First-principles data

HfPd4In3 (100) surface in I4/mmm, #139, film 11.6 angstroms in thickness by r²SCAN → surface energy per unit area 1.11 J m⁻²
CsNa2SbSe4 in I-42m, #121, As dopant on a Se site (As_Se), on 1 of 16 sublattice sites by PBEsol+SOC → total magnetization of the cell 0.959 μB, max. atomic spin moment ms 0.335 μB, magnitude of the largest atomic orbital magnetic moment 0.003 μB
SrMg2O3 (100) surface in Immm, #71, film 10.0 angstroms in thickness by HSE06 → surface energy per unit area 1.38 J m⁻²
GaS in R-3m, #166, Rh dopant on a Ga site (Rh_Ga), on 1 of 14 sublattice sites by r²SCAN+rVV10 → calculated largest Eg near the Fermi energy 0.719 eV, calculated HOMO-LUMO gap 0.719 eV; vs experiment: GaS (3-layer polytype, R-3m): band gap 2.55 eV (film, room-temperature photoluminescence)
Ti15FeIn8N8 in P3m1, #156 by r²SCAN → DOS within ~0.4 eV of EF 0.501 states/eV per atom, spin polarization ratio near the Fermi energy -8.23 %, max. atomic spin moment ms 2.878 μB
Tl3OAt (10-10) surface in P63/mmc, #194, film 12.4 angstroms in thickness by HSE06 → electron affinity (EA) 3.18 eV
Pd6CuGa in P4/mmm, neutral N interstitial, 32-atom cell, from the pure elements by SOGGA (remark: doubtful: it includes the strain energy of another functional's geometry) → defect formation energy 1.47 eV
Y2ScAlN4 in C2/m, Zr substituting for Y, 1 in 8 by rev-vdW-DF2 (remark: doubtful: it includes the strain energy of another functional's geometry) → substitution energy E_sub -0.61 eV
Sc2Ni2Si in Immm by r²SCAN+rVV10 → DOS within ~0.2 eV of EF 0.720 states/eV per atom
stannite Cu2HgGeS4 in I-42m, #121, Mn dopant on a Cu site (Mn_Cu), on 1 of 8 sublattice sites by r²SCAN+rVV10 (remark: doubtful: the moment doesn't fit the electron count, so bands are partly filled on this k-mesh) → total magnetization of the cell 4.519 μB, max. atomic spin moment ms 4.246 μB
Mg2B (100) surface in C2/m, #12, film 10.8 angstroms in thickness by r²SCAN → surface energy per unit area 1.15 J m⁻²
WIr3Co2, (110) film, about 8 Å thick (on the ordered crystal's own axes) by HSE06 → calculated E_gap 0.00 eV